- Ba1 La1 Mn2 O6 (space group R32, #155): DFT (r2SCAN) mean atomic volume 11.9 Å^3/atom
- B2 C6 Os3 W7 (space group P$\bar{6}$m2, #187): DFT (r2SCAN) mean atomic volume 10.9 Å^3/atom
- Al1 In1 S3 (space group R$\bar{3}$, #148): r2SCANh mean atomic volume 19.5 Å^3/atom
- N2 Pa2 Po1 (space group I4/mmm, #139): DFT (r2SCAN) mean atomic volume 20.4 Å^3/atom
- NiMn2F6 (space group C2/c): r2SCAN+U mean atomic volume 11.7 Å^3/atom
- K17Pb2 (space group P4/mmm): DFT (r2SCAN) mean atomic volume 70.2 Å^3/atom
- Ag1 As1 Se2 (space group Pbam, #55): DFT (r2SCAN) mean atomic volume 23.8 Å^3/atom [experiment: Ag1 As1 Se2 (R-3m): volume 22.54 Å³/atom (diffraction)]
- LiCo2AsP (space group P4/mmm): DFT (r2SCAN) mean atomic volume 13.4 Å^3/atom
- Ba3 Cu2 F4 S2 (space group Fmmm, #69): DFT (r2SCAN) mean atomic volume 20.6 Å^3/atom
- Ba2Ag9Al8 (space group R-3m): DFT-PBEsol mean atomic volume 19.1 Å^3/atom
- LiLu3Co2C3 (space group Cccm): DFT (r2SCAN) mean atomic volume 14.6 Å^3/atom
- Cr1 O4 Ti1 (space group P2/c, #13): DFT-PBE mean atomic volume 11.1 Å^3/atom
- B4 Hf1 Ni3 (space group P6$_{3}$/m, #176): DFT-PBE mean atomic volume 9.4 Å^3/atom
- Co2 Ni1 Si1 Ta2 (space group Ama2, #40): DFT (r2SCAN) mean atomic volume 12.6 Å^3/atom
- Ba2 P2 S1 Th1 (space group P$\bar{3}$m1, #164): r2SCAN+rVV10 mean atomic volume 30.6 Å^3/atom
- Cs4 Mn1 Sr1 Te4 (space group I222, #23): DFT-PBE mean atomic volume 49.6 Å^3/atom